Calculated properties

With DFT-LDA, we obtain for a free-standing 2D crystal of monoclinic ordered In$_{0.25}$Ga$_{0.75}$Se$_{0.875}$S$_{0.125}$ (Cm, no. 8) (number of layers: 2) a theoretical smallest direct gap of 1.358 eV.
Calculations on neutral Cu on the In site in monoclinic InCu$_3$Au$_4$ (C2/m, no. 12) (simulation box of 32 atoms) with BEEF-vdW yield a near-Fermi-level density of states (DOS, window half-width ≈ 0.4 eV) of 0.315 states/eV per atom.
Calculations on a neutral missing C atom (site 3 of 3) in tetragonal Ti$_5$HfC$_3$N$_3$ (P4mm, no. 99) (48-atom cell, chemical potentials of the pure elements) with HSE06 hybrid DFT (remark: doubtful: it includes the strain energy of another functional's geometry) yield a formation enthalpy of 1.1 eV.
With LAK, we obtain for neutral interstitial As in tetragonal ZnAs$_2$ (I4$_1$22, no. 98) (24-atom simulation cell, As-rich chemical potentials) (remark: doubtful: it includes the strain energy of another functional's geometry) a formation enthalpy of 2.9 eV.
Calculations on Al substituting for Pd in PdSnSe3 (C2/m) (1 in 6) with HSE06 hybrid DFT (remark: doubtful: it includes the strain energy of another functional's geometry) yield a substitution energy of 0.7 eV.
Calculations on the (001) facet of tetragonal RuTa$_2$ (I4/mmm, no. 139) (4.8-Å-thick slab) with r2SCAN meta-GGA yield a near-Fermi-level density of states (DOS, window half-width ≈ 0.2 eV) of 1.112 states/eV per atom.
With MS-PBEl, we obtain for the (10$\bar{1}$0) facet of trigonal TiTl$_2$LiCl$_6$ (P$\bar{3}$m1, no. 164) (5.9-Å-thick slab) a maximum local spin moment of 0.896 μ_B.
With DFT (PBEsol), we obtain for a free-standing 2D crystal of BiAlSe an ionisation energy of 4.4 eV.
Calculations on S substituting for O (4-fold site) in tetragonal TaGdNaKO$_5$ (P4/nmm, no. 129) (site fraction 1/20) with r2SCAN meta-GGA yield a substitution energy of 3.2 eV.
With BEEF-vdW, we obtain for Sr2Ti2O5 (P4/mmm) a near-Fermi-level density of states (DOS, window half-width ≈ 0.4 eV) of 0.355 states/eV per atom.
Calculations on Co7ReFe8 (Cmmm) (middle pair) with r2SCAN meta-GGA yield a shortest Re–Re distance of 4.060 Å.
With PBEsol+D3(BJ), we obtain for the (110) facet of tetragonal CuNaC$_2$ (P4/mmm, no. 123) (13.1-Å-thick slab) an ionisation energy of 5.2 eV.
Calculations on a free-standing 2D crystal of orthorhombic ZnLiCl$_3$ (Cmc2$_1$, no. 36) (number of layers: 2) with CHGNet 0.3.0+D3(BJ) (machine-learned potential) yield a cleavage energy E$_{cl}$ of 0.2 J/m2.
With r2SCAN meta-GGA, we obtain for tetragonal Ga$_8$Ru$_5$CoFe$_2$ (I4/mmm, no. 139) (remark: doubtful) a near-Fermi-level density of states (DOS, window half-width ≈ 0.4 eV) of 0.572 states/eV per atom, a degree of spin polarisation around E$_F$ of -20.72 %, a maximum local spin moment of 2.418 μ_B and an enthalpy of mixing ΔH$_{mix}$ from the P4/mmm end members FeCo$_3$Ga$_4$ and FeRu$_3$Ga$_4$ of 3.499 meV atom⁻¹.
Calculations on a neutral Te vacancy in Hf4S2Se5Te (Pm) (48-atom cell, from the pure elements) with r²SCAN+D3(BJ)-ATM (remark: doubtful: it includes the strain energy of another functional's geometry) yield a formation enthalpy of 2.7 eV.
With PBEsol+DMFT, we obtain for C substituting for P in tetragonal Pd$_5$CrP (P4/mmm, no. 123) (site fraction 1/4) a largest long-lived d-shell local moment in the paramagnetic state of 4.144 μ_B and a largest instantaneous d-shell magnetic moment of 4.266 μ_B.
Calculations on MgAg2SnTeSe3 (Cm) with DFT-LDA (remark: doubtful: it includes the strain energy of another functional's geometry) yield an enthalpy of mixing ΔH$_{mix}$ from the I$\bar{4}$2m end members MgAg$_2$SnTe$_4$ and MgAg$_2$SnSe$_4$ of 4.858 meV atom⁻¹.
In experiments on Ag2LaSi2 (I4/mmm), a = 4.295, c = 10.64 Å (diffraction). Calculations on tetragonal Ag$_2$LaSi$_2$ (I4/mmm, no. 139) with r2SCAN meta-GGA yield a unit-cell parameter a of 4.315 Å and a cell length c of 10.62 Å.
Calculations on trigonal ordered Cs$_{0.5}$K$_{0.5}$CdSb (P$\bar{3}$m1, no. 164) with HSE06 hybrid DFT yield a theoretical largest energy gap near the Fermi level of 0.742 eV and a theoretical energy of the lowest unoccupied state relative to the highest occupied state of 0.742 eV.
With r²SCAN+rVV10, we obtain for neutral interstitial C in orthorhombic FeK$_2$C$_4$O$_4$ (Fddd, no. 70) (44-atom cell, chemical potentials of the pure elements) a formation enthalpy of 2.7 eV.
With DFT (PBEsol), we obtain for the (10$\bar{1}$0) facet of hexagonal PdScP (P$\bar{6}$2m, no. 189) (11.3-Å-thick slab) a near-Fermi-level density of states (DOS, window half-width ≈ 0.2 eV) of 0.644 states/eV per atom.
Calculations on V substituting for Sb in Cu3SbSe4 (I-42m) (1 in 4) with TM (remark: doubtful: it includes the strain energy of another functional's geometry) yield a substitution energy of -1.0 eV.
With BLYP, we obtain for the (100) facet of tetragonal MoNaKO$_2$F$_4$ (P4/nmm, no. 129) (6.0-Å-thick slab) (remark: doubtful: it includes the strain energy of another functional's geometry) a specific surface energy of 0.2 J/m2.
With BEEF-vdW, we obtain for orthorhombic CuBa$_2$GeSi$_2$ (Fmmm, no. 69) a near-Fermi-level density of states (DOS, window half-width ≈ 0.4 eV) of 0.352 states/eV per atom.
With HSE06 hybrid DFT, we obtain for the (110) facet of tetragonal Ni$_2$Ru$_2$Mo (I4mm, no. 107) (5.5-Å-thick slab) (remark: doubtful: it includes the strain energy of another functional's geometry) a specific surface energy of 2.6 J/m2.
Calculations on neutral C at an interstitial site in cubic Cd$_3$Zr (Pm$\bar{3}$m, no. 221) (32-atom simulation cell, Cd-rich chemical potentials) with r2SCAN meta-GGA yield a formation enthalpy of 0.2 eV.
With HSE06 hybrid DFT, we obtain for tetragonal GaPt$_2$Fe (I4/mmm, no. 139) a theoretical band-gap energy of 0.0 eV.
Calculations on tetragonal Al$_3$CuAg (I4mm, no. 107) with PET-OMat-S (machine-learned potential) yield a lowest zone-center optical phonon frequency (negative if imaginary) of 42.27 cm^-1.
Calculations on a neutral missing Rh atom in monoclinic Pd$_3$RhGe$_4$ (Pm, no. 6) (simulation box of 32 atoms) with DFT (PBEsol) yield a near-Fermi-level density of states (DOS, window half-width ≈ 0.4 eV) of 0.284 states/eV per atom.
With DFT (PBEsol), we obtain for the (010) facet of orthorhombic ordered In$_{0.2}$Al$_{0.8}$P$_{0.8}$As$_{0.2}$ (Imm2, no. 44) (7.9-Å-thick slab) an ionisation energy of 5.2 eV.
With DFT (PBEsol), we obtain for tetragonal PdTa (P4/mmm, no. 123) a Debye temperature from elastic wave velocities of 319.0 K.
With r2SCAN meta-GGA, we obtain for a neutral missing Cl atom in a sheet of MoCu$_2$Cl$_6$ (36-atom cell, chemical potentials of the pure elements) a formation enthalpy of 1.9 eV.